Computed values

- orthorhombic Cs2Ba3(P2O7)2 (P212121, no. 19): revTPSS lattice constant a 9.017 Å, lattice constant b 9.752 Å, lattice constant c 18.869 Å; vs experiment: a = 9.017, b = 9.606, c = 18.689 Å (296 K, diffraction, on the paper's own axes)
- rocksalt LiBr (Fm-3m, no. 225): PBE+D3 elastic constant C33 57.4 GPa, elastic constant C44 22.1 GPa, elastic constant C66 22.1 GPa; vs experiment: C44 19.1 GPa (rock salt, single crystal)
- gupeiite (Fe3Si): BEEF-vdW longitudinal speed of sound 6.57 km/s, transverse speed of sound 3.40 km/s, Debye temperature 493 K; vs experiment: Debye temperature 477 K
- EuGe2-type SrGe2: HSEsol formation energy -0.54 eV per atom
- celestine (SrSO4): LAK formation energy -2.45 eV per atom; vs experiment: formation enthalpy -345.3 kcal/mol, or -2.496 eV/atom (celestite, 298 K)
- half-Heusler NbFeSb: r2SCAN+rVV10 calculated least direct gap 1.41 eV
- Cu2Sb (P4/nmm): GGA-PBEsol lattice constant a 3.956 Å, lattice constant c 6.045 Å; vs experiment: a = 3.992, c = 6.091 Å (tetragonal)
- cubic CeIr2 (Fd-3m, no. 227): DFT-LDA spin moment of Ce 0.00 μB
- MnSiO3 clinopyroxene: HSE06+D3 (remark: D3 may have made this false) lattice constant a 9.565 Å, lattice constant b 9.127 Å, lattice constant c 5.248 Å, cell angle β 103.35 degrees
- orthorhombic KGaSnSe4 (I222, no. 23): r2SCAN+rVV10 formation energy -0.82 eV per atom
- alpha-BaZn2As2 (Pnma, no. 62): vdW-DF-cx lattice constant a 9.887 Å, lattice constant b 4.225 Å, lattice constant c 10.817 Å; vs experiment: a = 10.01, b = 4.246, c = 10.91 Å (diffraction, on the paper's own axes)
- tetragonal Sr2ZnSn2OS6 (P-421m, no. 113), using the r²SCAN-relaxed structure: PBE0 calculated band gap 3.81 eV; vs experiment: band gap 3.52 eV
- tetragonal spinel LiZnNbO4: PBE0 (remark: of the electrons alone, at long wavelengths) refractive index 1.97, birefringence 0.0344
- cubic MnGa4 (Im-3m, no. 229): revTPSS spin moment of Mn 1.23 μB; vs experiment: ordered moment 0.8 μB (for Mn, at 1.5 K, by neutron powder diffraction, on a polycrystal)
- MAX-phase Ti2GeC: optB86b-vdW isotropic shear modulus 111 GPa, isotropic Young's modulus 271 GPa, isotropic Poisson's ratio 0.223, elastic constant C11 296 GPa, elastic constant C12 81.1 GPa, elastic constant C13 103 GPa
- orthorhombic Nd2Te3 (Pnma, no. 62): vdW-DF-cx lattice constant a 12.245 Å, lattice constant b 4.378 Å, lattice constant c 11.799 Å; vs experiment: a = 12.186, b = 4.387, c = 11.869 Å (153 K, diffraction, on the paper's own axes)
- cubic HoRh2 (Fd-3m, no. 227): r2SCANh lattice constant a 7.437 Å; vs experiment: a = 7.426 Å (C15 Cu2Mg type)
- monoclinic Li2In2GeS6 (Cc, no. 9): r2SCAN+rVV10 cohesive energy 3.75 eV per atom
- orthorhombic Cs2ZnSn3Se8 (P212121, no. 19): rev-vdW-DF2 volume 32.5 Å³ per atom; vs experiment: volume 32.44 Å³/atom (293 K, diffraction)
- orthorhombic KIn(TeO3)2 (Pnma, no. 62): HSE calculated band gap 4.27 eV
- tetragonal KN3, using the r²SCAN-relaxed structure: r2SCAN with independent particles and HSE06's gap, at 589 nm refractive index 1.77, birefringence 0.457; vs experiment: size of the birefringence 0.14 (at 589 nm, approximate value)
- monoclinic YCd4O(BO3)3 (Cm, no. 8): BLYP formation energy -2.11 eV per atom
- CsCl-type ScRh: BEEF-vdW lattice constant a 3.238 Å; vs experiment: a = 3.206 Å (experimental lattice constant quoted from earlier work)
- triclinic Ag6Mo10O33 (P-1, no. 2): PBE+U (remark: it relaxed far from the starting structure; of the electrons alone, at long wavelengths) refractive index 2.20, birefringence 0.316